Simulation summary

DFT (PBE) gives orthorhombic Ni2Mn2N (#65) (at 3 GPa) a magnetic moment of 1.2 μB/atom.

optB88-vdW gives hexagonal VMoS4 (#187) (constrained to the MoVSe4 lattice) a magnetic moment of 0.1 μB/atom.

WC gives tetragonal PbCdMnFe (#99) (at 4.5 GPa) a magnetic moment of 1.4 μB/atom.

DFT (LDA) gives trigonal MoCrCaO6 (#149) a magnetic moment of 0.2 μB/atom.

r2SCAN+rVV10 gives hexagonal ReWS4 (#187) (at 1.5 GPa) a magnetic moment of 0.1 μB/atom.

DFT (LDA) predicts that a 2D sheet of SbVS4 has a magnetic moment of 0.0 μB/atom.

WC gives a sheet of CdNiTiTe4 (+1.5% biaxial strain in its plane) a magnetic moment of 0.0 μB/atom.

DFT (PBEsol) predicts that monoclinic Ir2Ag3LiO6 (#12) (uniaxially strained by -3% along [010], zero transverse strain) has a magnetic moment of 0.0 μB/atom.

DFT (LDA) predicts that hexagonal VMo2SnS8 (#187) has a magnetic moment of 0.0 μB/atom.

DFT (r2SCAN) predicts that hexagonal NiCrAs (#189) (sheared by +4.5% between the [11-20] and [1-100] axes) has a magnetic moment of 1.0 μB/atom. When unstrained NiCrAs (P-62m) is measured, the saturation moment per atom is 0.3713 μB (powder, 4.2 K, SQUID magnetometry).

DFT (PBEsol) gives rhombohedral MnCdSSe (#160) (-2% equibiaxial strain in (0001)) a magnetic moment of 0.0 μB/atom.

WC gives cubic Fe4AlLiSe8 (#216) a magnetic moment of 0.3 μB/atom.

PW91 predicts that a 2D sheet of chromium sulfide bromide has a magnetic moment of 1.0 μB/atom.

DFT (LDA) gives MnFe2Ni9 (Cmmm) a magnetic moment of 1.2 μB/atom.

DFT (LDA) predicts that orthorhombic Ni2PtPd (#65) (constrained to the FePtNi2 lattice) has a magnetic moment of 0.5 μB/atom.

DFT (PBE) predicts that orthorhombic Co5IrW2 (#38) has a magnetic moment of 0.2 μB/atom.

rev-vdW-DF2 predicts that MnS2 (R-3m) has a magnetic moment of 0.9 μB/atom.

DFT (r2SCAN) predicts that tetragonal VTaSe5 (#107) (at 2 GPa) (remark: doubtful) has a magnetic moment of 0.1 μB/atom.

WC predicts that tetragonal Ni2PtFe9 (#123) (at 15 GPa) has a magnetic moment of 1.9 μB/atom.

DFT (PBE) predicts that V4Ni4Si7 (I4/mmm) has a magnetic moment of 0.0 μB/atom.

DFT (LDA) gives tetragonal VCoSr2O6 (#123) (at 16 GPa) (remark: doubtful) a magnetic moment of 0.1 μB/atom.

PBE+D3+U predicts that cubic AuTm (#221) has a magnetic moment of 0.7 μB/atom.

DFT (PBEsol) gives MnPtCo2Ni4 (Pmm2) (remark: doubtful) a magnetic moment of 1.0 μB/atom.

DFT (PBEsol) predicts that monoclinic Co2CdMgO4 (#6) has a magnetic moment of 0.8 μB/atom.

DFT (PBE) predicts that tetragonal NiPd3Co3Fe7 (#99) (+2.4% equibiaxial strain in (001)) has a magnetic moment of 1.9 μB/atom.

DFT (LDA) gives monoclinic VTi3S8 (#10) (constrained to the Hf3VS8 lattice) a magnetic moment of 0.1 μB/atom.

DFT (PBE) gives Fe5Co4Pt2Ni3 (P4mm) (-1.5% uniaxial strain along [001]) a magnetic moment of 1.7 μB/atom.

PBE+U gives a 2D sheet of copper(II) fluoride (constrained to the AgF2 lattice) a magnetic moment of 0.3 μB/atom.

rev-vdW-DF2 predicts that TiPtSe2Te2 (P-3m1) (at 3 GPa) has a magnetic moment of 0.0 μB/atom.

revTPSS gives monoclinic Ti2NbHfO8 (#6) a magnetic moment of 0.1 μB/atom.

LDA (VWN) predicts that cubic TiCoLa2O6 (#225) has a magnetic moment of 0.1 μB/atom.

DFT (PBEsol) predicts that Mn4N (Pm-3m) (+2.4% biaxial strain in the (111) plane) (remark: doubtful) has a magnetic moment of 0.3 μB/atom. In experiments on unstrained Mn4N (Pm-3m), the saturation moment per atom is 0.2 μB.